Calculated properties

At the MACE-MPA-0 (machine-learned potential) level, monoclinic Li4MgCdO4 [C2/m] shows an energy of formation of -1.85 eV per atom.
At the GFN1-xTB (tight binding) level, WS3 [P4/nmm] (remark: doubtful: it relaxed to a cell whose proportions differ from the given one's by over 8%) shows a volume of 26.8 Å³ per atom.
At the PBE+D3(BJ) level, tetragonal zirconium silicon telluride (ZrSiTe) [P4/nmm] (uniaxially strained by -3% along [110]) (remark: without LO-TO splitting) shows a top optical phonon of 343 cm⁻¹.
At the PET-OMat-S (machine-learned potential) level, monoclinic HfCoPt2Si4 [Pm] shows an energy of formation of -0.54 eV per atom.
At the rev-vdW-DF2 level, hexagonal CrTaS4 [P-6m2] (external pressure of 0.5 GPa) shows a volume of 17.5 Å³ per atom.
In experiments on MnPt3 (Pm-3m), the volume is 14.83 Å³/atom (diffraction). At the rev-vdW-DF2 level, L12 MnPt3 [Pm-3m] shows a volume of 14.9 Å³ per atom.
At the GGA-PBEsol level, trigonal Mg8S5Se3 [P3m1] shows an energy of formation of -1.34 eV per atom.
According to LDA, trigonal MgCdZn2Se4 [P3m1] has a calculated smallest direct gap of 1.064 eV.
At the r²SCAN level, NiMo2 [P-3m1] (on the lattice of NiAl2) shows a density of states within about 0.2 eV of the Fermi level of 1.049 states/eV per atom.
According to GGA-PBEsol, monoclinic GeSiP2 [Cm] has a volume of 16.6 Å³ per atom.
According to GFN1-xTB (tight binding), monoclinic PbSi2N4 [P21/m] (remark: without LO-TO splitting) has a top optical phonon of 930 cm⁻¹.
At the PET-MAD-S 1.6 (machine-learned potential) level, monoclinic ScInAl4N6 [Cm] shows an energy of formation of -1.43 eV per atom.